Calculations on CrAu4 (space group I4/m) with GGA-PBE yield an a of 6.525 Å, a c-axis lattice parameter of 4.085 Å, a density of 16.04 g cm⁻³, an average nearest-neighbour interatomic distance of 2.878 Å, a shortest bond length from Cr to its first coordination sphere of 2.892 Å and a maximum distance from Cr to its first-shell neighbors of 2.915 Å.

With GGA-PBE, we obtain for Al4AsPSb2 (space group Fmm2) a density of 3.667 g cm⁻³, an average nearest-neighbour interatomic distance of 2.495 Å, an a of 8.370 Å, a unit-cell parameter b of 16.78 Å and a c-axis lattice parameter of 11.80 Å.

Calculations on tungsten disulfide (WS2) (space group P63/mmc) (-1.2% uniaxial strain along [11-20]) with MACE-MPA-0+D3(BJ) (machine-learned potential) yield a cell volume per atom of 17.8 Å^3/atom. In the lab, unstrained WS2 (P63/mmc) shows a volume of 17.68 Å³/atom (diffraction).

Calculations on Pd3Au2CuSn6 (space group P-3m1) with GGA-PBE yield an average DOS within approximately ±0.4 eV of the Fermi level of 0.403 states/eV per atom.

With PBE+D3, we obtain for indium monotelluride (InTe) (space group P63/mmc) a bulk elastic modulus of 43 GPa. In experiments on InTe (I4/mcm), the bulk modulus is 28.7 GPa (high-pressure diffraction).

With PET-OMat-S (machine-learned potential), we obtain for Co3Ni4Ge4 (space group P3m1) a cell volume per atom of 12.4 Å^3/atom.

With GGA-PBEsol, we obtain for Pb2HfTiO6 (space group Fm-3m) (-2.4% uniaxial strain along [110]) a cell volume per atom of 12.9 Å^3/atom.

Calculations on CaCd2AsBi (space group P3m1) with PET-OMAD-S (machine-learned potential) yield a bulk elastic modulus of 42 GPa.

Calculations on Si (space group Pm-3m) (+1% biaxial strain in the (111) plane) with GGA-PBEsol yield a cell volume per atom of 16.0 Å^3/atom. Experiment gives unstrained Si (Fd-3m) a volume of 20.02 Å³/atom (298 K, diffraction).

With GLLB-SC, we obtain for α-quartz silica (space group P3221) (at 3 GPa) an effective mass of electrons of 0.52 m₀. In experiments on SiO2 (amorphous), the electron mass is 0.5 m_e (film, tunnelling effective mass, thermally grown thin oxide, Fowler-Nordheim tunnelling).

With rigid-ion Morse (force field), we obtain for tetragonal zirconia (+3.6% biaxial strain in the (001) plane, other dimensions held) (remark: doubtful; without LO-TO splitting) a maximum zone-center phonon frequency (no LO-TO splitting) of 701 cm-1. In experiments on unstrained ZrO2 (tetragonal, P42/nmc), the highest zone-centre phonon is 648 cm⁻¹ (powder, Raman spectroscopy).

Calculations on TiReS2Se2 (space group P-6m2) (-2.25% biaxial strain in the (0001) plane) with PBE+D3(BJ) (remark: doubtful) yield a magnetic moment of 0.03 μB per atom.

Calculations on TiSiO4 (space group F-43m) with GGA-PBE (remark: doubtful) yield an effective mass of electrons of 3.79 m₀.

Calculations on Hf2ZrTi2N5 (space group I4/mmm) (+1.5% biaxial strain in the (001) plane) with GGA-PBEsol yield an a of 3.168 Å, a c-axis lattice parameter of 21.92 Å, a density of 9.266 g cm⁻³, an average nearest-neighbour interatomic distance of 2.157 Å, a shortest bond length from N to its first coordination sphere of 2.125 Å and a maximum distance from N to its first-shell neighbors of 2.289 Å.

Calculations on a free-standing 2D crystal of HfSeO with LDA yield a calculated minimum direct band gap of 1.546 eV.

Calculations on GaAlO3 (space group R-3) (+2.4% biaxial strain in the (10-10) plane) with MACE-MPA-0 (machine-learned potential) yield a cell volume per atom of 9.6 Å^3/atom.

Calculations on antifluorite K2O (space group Fm-3m) (-1.6% uniaxial strain along [111]) with AM05 yield a calculated minimum direct band gap of 2.561 eV.

Calculations on BaNa2S2 (space group P-3m1) (on the lattice of BaAg2S2) with r2SCAN+D3(BJ) yield a hole effective mass (harmonic mean over directions) of 0.927 m₀.

With GGA-PBEsol, we obtain for RhIr2 (space group P-3m1) an average DOS within approximately ±0.2 eV of the Fermi level of 1.039 states/eV per atom and an average Fermi velocity of 6.062 10⁵ m/s.

With rSCAN, we obtain for a sheet of ZrSSe (remark: doubtful) an E_vac − E_VBM of 6.24 eV.

With r²SCAN, we obtain for NaCuGa2O4 (space group P-6m2) a calculated VBM–CBM gap of 0.00 eV.

Calculations on Mg3CdZn2Te6 (space group Pm) with HSE06@PBE yield a calculated VBM–CBM gap of 1.92 eV.

Calculations on TiNbC2 (space group P4/mmm) (+4.5% biaxial strain in the (001) plane, other dimensions held) with r²SCAN yield an average DOS within approximately ±0.2 eV of the Fermi level of 0.335 states/eV per atom and an average Fermi velocity of 6.404 10⁵ m/s.

Calculations on Si3C2Ge (space group I-4m2) with r²SCAN yield an average DOS within approximately ±0.2 eV of the Fermi level of 0.185 states/eV per atom.

Calculations on 4H-SiC (space group P63mc) (+1.5% biaxial strain in the (0001) plane) with GGA-PBEsol yield an ε_s of 10.8. As measured, unstrained SiC (4H, P63mc) has a static permittivity of 10.

With GGA-PBEsol, we obtain for CdHgZn3S5 (space group R3m) (-1.6% biaxial strain in the (0001) plane) a hole effective mass (harmonic mean over directions) of 0.336 m₀, an E_strain of 4.445 meV/atom and a mean in-plane stress (negative in compression) of -1.942 GPa.

Calculations on Sn3C2Ge (space group I-4m2) with LDA yield a lowest q = 0 optical phonon frequency ν_opt (minus sign if imaginary) of 71.48 cm-1.

Calculations on hcp Ir (space group P63/mmc) with LDA yield an average DOS within approximately ±0.2 eV of the Fermi level of 1.158 states/eV per atom and an average Fermi velocity of 5.499 10⁵ m/s.

Calculations on ZrTa2C3 (space group P-3m1) (+1.2% biaxial strain in the (0001) plane) with PET-OMat-S (machine-learned potential) yield an E_strain of 5.554 meV/atom and a mean in-plane stress (negative in compression) of 6.218 GPa.

With HSE, we obtain for FeHf2NbO8 (space group Cmm2) a calculated VBM–CBM gap of 3.36 eV.

Calculations on pyrochlore lutetium pyrogermanate with r2SCAN+rVV10 yield a cell volume per atom of 10.7 Å^3/atom. In the lab, Lu2Ge2O7 (P41212) shows a volume of 12.57 Å³/atom (diffraction).

Calculations on Ge5Si2C3 (space group Cm) with PET-MAD-S 1.6 (machine-learned potential) yield a cell volume per atom of 14.1 Å^3/atom.